Computed values

compound & symmetry & system & method & result & experiment \\
\hline
In3AlPSb3 & R3m & - & PET-OMat-S (machine-learned potential) & softest optical mode frequency at q = 0 (negative if unstable) 34.40 cm⁻¹ & - \\
CuAu-I ordered InGaAs$_{2}$ & P-4m2, no. 115 & (001) in-plane biaxial strain of +0.8% & r2SCAN & softest optical mode frequency at q = 0 (negative if unstable) 65.71 cm⁻¹ & - \\
CdZnSe$_{2}$ & R3m, no. 160 & (0001) in-plane biaxial strain of +3% & PW91 & softest optical mode frequency at q = 0 (negative if unstable) 43.72 cm⁻¹ & - \\
CsRbBa$_{2}$Cl$_{6}$ & P4/mmm, no. 123 & - & PET-OMAD-S+D3(BJ) (machine-learned potential) & softest optical mode frequency at q = 0 (negative if unstable) -49.93 cm⁻¹ & - \\
SnC8Si & Cm & - & PET-OMat-S (machine-learned potential) & softest optical mode frequency at q = 0 (negative if unstable) 158.8 cm⁻¹ & - \\
Al$_{2}$CS & R3m, no. 160 & - & LDA & softest optical mode frequency at q = 0 (negative if unstable) 144.7 cm⁻¹ & - \\
SnAl$_{3}$ & Cmmm, no. 65 & - & PBEsol & softest optical mode frequency at q = 0 (negative if unstable) 43.38 cm⁻¹ & - \\
CdHgPBr & Pmm2, no. 25 & +1.5% [010] uniaxial strain, lateral dimensions fixed & PBEsol & softest optical mode frequency at q = 0 (negative if unstable) 51.99 cm⁻¹ & - \\
Ba2ZrTiO6 & Fm-3m & +1.5% uniaxial strain along [110] & PBEsol & softest optical mode frequency at q = 0 (negative if unstable) 85.59 cm⁻¹ & - \\
beta-Si3N4 & P63/m & +2% uniaxial strain along [0001] & PBEsol & softest optical mode frequency at q = 0 (negative if unstable) 169.8 cm⁻¹; mean clamped-ion dielectric constant 4.334 & unstrained Si3N4 (P63/m): electronic permittivity 4 \\
Ti$_{2}$Nb$_{3}$N$_{5}$ & R-3m, no. 166 & - & MACE-MPA-0 (machine-learned potential) & softest optical mode frequency at q = 0 (negative if unstable) 80.02 cm⁻¹ & - \\
polar orthorhombic HfO$_{2}$ & Pca2$_{1}$, no. 29 & uniaxial [100] strain of +2% & PBEsol & softest optical mode frequency at q = 0 (negative if unstable) 122.3 cm⁻¹; mean clamped-ion dielectric constant 5.072; n$_{avg}$ (long-wavelength limit, mean over directions) 2.252 & unstrained HfO2 (phase not stated): electronic permittivity 4 (from refractive index squared), refractive index 2.08 (at 480 nm) \\